HfSi₆C₇ (Imm2, No. 44) by GFN1-xTB (tight binding) → mean atomic volume 11.9 Å3/atom
ZnCN2 (R-3m) by r²SCAN → lattice parameter a 3.240 Å, c-axis length 14.03 Å, density 4.118 g/cm^3, average nearest-neighbour interatomic distance 1.465 Å
In₇AlSb₈ (Amm2, No. 38), [010] axis strained uniaxially by -2% by HSE06 → mean atomic volume 33.9 Å3/atom
BaMnNiP₂ (I4̄m2, No. 119), under +1.5% shear between [001] and [100] by PET-OMAD-S (machine-learned potential) → strain energy per atom 0.523 meV/atom, tangential stress 0.635 GPa
VWIr10 (Imm2) by r²SCAN → density 20.91 g/cm^3, average nearest-neighbour interatomic distance 2.687 Å, lattice parameter a 8.239 Å, b-axis length 8.737 Å, c-axis length 4.758 Å, average nearest-neighbor distance at the 12-coordinate W site 2.733 Å
MgRuCo₂C (P4/mmm, No. 123), under biaxial strain of +3% in the (001) plane, other dimensions fixed by r²SCAN (remark: doubtful: the run may have ended in a false, metastable or unconverged electronic or spin state) → magnetization M 0.61 Bohr magnetons per atom
NiAgCu₆ (P2/m, No. 10), under an applied pressure of 7.5 GPa by SevenNet-0 (machine-learned potential) → mean atomic volume 11.9 Å3/atom
TaRuCoGa (F4̄3m, No. 216), -2% biaxial strain parallel to (111) by LDA → orbital contribution to the magnetic moment of the most magnetic element 0.022 Bohr magnetons, strain energy per atom 14.38 meV/atom, mean in-plane stress (negative in compression) -8.675 GPa
Sr₂TeI₂ (P3̄m1, No. 164) by HSE06+D3(BJ) → calculated bandgap energy 3.53 eV
GaAs₅Se₆Te₃ (P3m1, No. 156), under biaxial strain of +3% in the (0001) plane, other dimensions fixed by MACE-MPA-0+D3(BJ) (machine-learned potential) → strain energy per atom 15.01 meV/atom, mean in-plane stress (negative in compression) 3.072 GPa
Ta₂NiPt (Pmm2, No. 25), under an applied pressure of 2 GPa by r²SCAN+SOC → calculated bandgap energy 0.00 eV
YRh₂Zn₃ (P6/mmm, No. 191) by PET-OMAD-S (machine-learned potential) (remark: without LO-TO splitting) → highest-frequency Γ mode without LO–TO splitting 274 cm⁻¹
InBPSb (P3m1, No. 156) by r²SCAN → elastic constant C13 27.42 GPa, elastic constant C33 211.1 GPa, elastic constant C44 36.38 GPa, Poisson's ratio (Voigt–Reuss–Hill average) 0.233, empirically estimated Vickers hardness 7.572 GPa, isotropic aggregate VP 5.219 km s⁻¹
double perovskite Ba2MnWO6 (Fm-3m) by PET-OMat-S (machine-learned potential) (remark: not the ground state) → mean atomic volume 14.5 Å3/atom
M'-type YTaO₄ by sX-LDA → calculated bandgap energy 5.36 eV [observed: band gap = 5.1 eV (powder, absorption edge and luminescence excitation)]
Hf₅ZrMnZn₅ (Imm2, No. 44) by HSE06 → electronic density of states near the Fermi level (within about 0.4 eV) 0.344 states/eV per atom
TiCo₂Sn (P4/mmm, No. 123), -0.5% biaxial strain parallel to (001) by PBEsol → magnetization M 0.35 Bohr magnetons per atom [observed: unstrained TiCo2Sn (L2_1 Heusler, Fm-3m): saturation moment per atom = 0.5 μB]
Mg₂CdZn₄O₇ (R3m, No. 160), uniaxially strained by -4.5% along [0001], zero transverse strain by r²SCAN → calculated bandgap energy 0.99 eV
LaNi4Ag (F-43m) by PET-OMat-S (machine-learned potential) → isotropic shear modulus μ (Hill approximation) 43.45 GPa, aggregate Young's modulus Y (VRH) 116.3 GPa, elastic constant C11 168.8 GPa, elastic constant C12 95.51 GPa, elastic constant C44 48.71 GPa, Poisson's ratio (Voigt–Reuss–Hill average) 0.338
AlMo₂Mn (F4̄3m, No. 216) by PBEsol (remark: not the ground state) → magnetization M 0.48 Bohr magnetons per atom
CaLaPt₂Ni₆B₂ (P6/mmm, No. 191) by WC → E_form -0.54 eV/atom
Na2SrSiSe4 (I-42m) by r²SCAN → E_form -1.33 eV/atom
baddeleyite-type TiO₂, [010] axis strained uniaxially by +3% by r²SCAN → strain energy per atom 7.873 meV/atom, longitudinal stress in uniaxial tension (+) or compression (−) 8.950 GPa
LiGaO₂ (R3̄m, No. 166) by TASK → conduction-band effective mass 0.41 m_0
Rh₄Ga₃Ge (R3, No. 146) by PBEsol → density 10.35 g/cm^3, average nearest-neighbour interatomic distance 2.492 Å, lattice parameter a 6.828 Å, c-axis length 8.266 Å, average nearest-neighbor distance at the 13-coordinate Rh site 2.752 Å
Hg₇S₂Se₂Te₃ (R3m, No. 160) by r²SCAN-L (remark: doubtful: it includes the strain energy of another functional's geometry) → E_form -0.12 eV/atom
GdCoPb₅ (P4/mmm, No. 123), lattice fixed to that of GdCoIn₅ by PBEsol+U+SOC → electronic density of states near the Fermi level (within about 0.2 eV) 0.597 states/eV per atom, maximum site-projected spin moment 6.900 Bohr magnetons, largest orbital moment magnitude on any atom 0.053 Bohr magnetons
LaCuOTe (P4/nmm, No. 129) by PBEsol → calculated bandgap energy 1.06 eV [observed: band gap = 2.3 eV (ZrCuSiAs type)]
VMoS₃Se (P3m1, No. 156) by rVV10 → magnetization M 0.14 Bohr magnetons per atom
SrAg₂SnS₄ (I222, No. 23), [010] axis strained uniaxially by -0.8% by HSE06 → calculated Eg (direct) 2.016 eV
scheelite-type BaWO4 (I41/a), started as I41/a by HSE06 (remark: doubtful: it includes the strain energy of another functional's geometry) → E_form -2.69 eV/atom [observed: formation enthalpy = -402 kcal/mol (298 K)]
bct In, [001] axis strained uniaxially by +2% by PBEsol → power reflection coefficient at 589 nm 88.78 %, refractive index at a wavelength of 589 nm 1.146, absorption index k at 589 nm 6.020, refractive index at a wavelength of 193 nm 0.116, absorption index k at 193 nm 1.793 [observed: unstrained In (I4/mmm): refractive index = 1.03 (at 633 nm)]